DFT results

r2SCAN meta-GGA gives orthorhombic TiReF₈ (titanium rhenium fluoride) (Cmmm) a formation energy of -2.9 eV per atom.
r2SCAN+U gives tetragonal lithium manganese(III) oxide (I4₁/amd) a density of 4.38 g/cm³ and a states at Fermi level of 0.136 per eV per atom. When LiMnO2 (orthorhombic, Pmmn) is measured, the density is 4.2 g/cm³.
r2SCAN meta-GGA predicts that NiScO3 (R3) has a largest atomic moment of 1.44 μB, a magnetisation of 0.23 T and a lead of parallel spins over the best other order of 9 meV per magnetic atom.
r2SCAN meta-GGA gives MgAgAs-type PrPtBi a density of 11.15 g/cm³, an energy above competing phases of -111 meV/atom and a states at Fermi level of 0.01 per eV per atom.
r2SCAN meta-GGA gives MgZn2-type LuOs₂ a volume of 17 Å³ per atom.
DD-r2SCANH with spin-orbit coupling gives monoclinic K₂GeTeS₂ (C2/m) a theoretical band gap of 2.9 eV.
r2SCAN meta-GGA gives MgSn2F6 (Pa-3) a formation energy of -2.8 eV per atom.
r2SCAN+rVV10 predicts that orthorhombic Rb₅SbO₄F₂ (Amm2) has a shear modulus of 10 GPa and a Young's modulus of 27 GPa.
r2SCAN+U predicts that orthorhombic Na₇Mn₂Cl₉F₂ (Immm) has a volume of 21 Å³ per atom.
r2SCAN meta-GGA predicts that monoclinic Na₂CuF₄ (sodium copper fluoride) (P2₁/c) (bands: r2scan) has a width W of the frontier d bands of 0.20 eV, a strongest hopping in the frontier d bands of 0.019 eV and a spread of the frontier d orbitals' levels of 0.00 eV.
r2SCAN+U predicts that monoclinic La₂CoRhO₆ (lanthanum cobalt rhodium oxide) (C2/m) has a net magnetic moment of 0.4 μB per atom.
DFT (PBE) predicts that cubic NaLi(BF₄)₂ (F4̄3m) has a formation energy of -2.9 eV per atom.
r2SCAN meta-GGA gives VRe3 (Fm-3m) (no spin) a density of 17.63 g/cm³, a cohesive energy of 6.94 eV/atom and a states at Fermi level of 0.832 per eV per atom.
r2SCAN meta-GGA predicts that tetragonal ZrGeTe (I4/mmm) has a shear modulus of 52 GPa and a Young's modulus of 131 GPa.
r2SCAN+rVV10 gives Cs2MgI2Cl4 (P4/mmm) a theoretical band gap of 2.3 eV.
r2SCAN+U gives Na2CrO3 (C2/m) a theoretical band gap of 0.9 eV.
r2SCAN meta-GGA gives Gd4BiO4Br (P42/mmc) a formation energy of -3.0 eV per atom.
r2SCAN+U+rVV10 fit to orders, Monte Carlo gives ilmenite-type sodium manganese trichloride a Néel temperature by the fit to orders of 10 K. Measurements on it find a Néel temperature of 8 K (ilmenite type, optical magnon sidebands).
r2SCAN meta-GGA predicts that orthorhombic RbNa₂VO₄ (rubidium sodium vanadium oxide) (Pmn2₁) has a formation energy of -2.3 eV per atom.
HSE06 hybrid DFT gives monoclinic V₃O₅(OH) (Cm) a theoretical least direct gap of 1.61 eV and a density of 4.53 g/cm³.
HSEsol predicts that Zn3Al2Te6 (Cm) has a theoretical band gap of 2.4 eV.
r2SCAN meta-GGA predicts that orthorhombic Mg₂(PO₄)Cl (Pna2₁) has a net magnetic moment of 0.0 μB per atom.
HSE06 hybrid DFT predicts that Ag2BaSiS4 (I-42m) has a theoretical least direct gap of 2.62 eV, a density of 4.54 g/cm³ and an energy above competing phases of -42 meV/atom. In experiments on it, the smallest direct gap is 2.7 eV (powder, diffuse reflectance).
DFT (PBE) predicts that tetragonal V-Os compound VOs₂ (I4/mmm) has a net magnetic moment of 0.0 μB per atom.
DD-r2SCANH with spin-orbit coupling gives rhombohedral calcium zirconate (R3c) a theoretical band gap of 7.1 eV.
r2SCAN meta-GGA gives hexagonal SrSb (strontium antimonide) (P6₃/mmc) a formation energy of -1.2 eV per atom.
r2SCAN+rVV10 predicts that tetragonal Sr₃Fe₂O₅Br₂ (I4/mmm) has a density of 5.16 g/cm³, an energy above competing phases of -23 meV/atom and a cohesive energy of 5.21 eV/atom.
r2SCAN+rVV10 predicts that triclinic Cu₂Hg(CN)₄ (P1) has an energy above competing phases of 506 meV/atom.
r2SCAN meta-GGA predicts that Li4PbO4 (C2) has a formation energy of -1.7 eV per atom.
r2SCAN+U+rVV10 predicts that trigonal AgPdMoCl₆ (silver palladium molybdenum chloride) (P312) has a formation energy of -0.9 eV per atom.
r2SCAN meta-GGA predicts that cubic Mn-Co compound MnCo₃ (Pm3̄m) has a density of 8.21 g/cm³, a cohesive energy of 4.32 eV/atom and a states at Fermi level of 0.818 per eV per atom.
HSE06 hybrid DFT gives tetragonal Na₂CuTaSe₄ (sodium copper tantalum selenide) (P4̄2m) a theoretical band gap of 2.9 eV.